DFT results

Q: What does HSE06 give for Ga4PAs2Sb [P-42m]?
A: The a-axis lattice constant is 5.746 Å and the lattice parameter c is 5.742 Å.

Task: estimate the HSE06 result for Sb$_{4}$O$_{5}$Cl$_{2}$ [P2$_{1}$/c].
Answer: a-axis lattice constant 6.325 Å, lattice constant b 5.176 Å and lattice parameter c 13.91 Å
In the lab, it shows a = 6.244, b = 5.114, c = 13.55 Å (single crystal, 293 K, single-crystal X-ray diffraction, on the paper's own axes).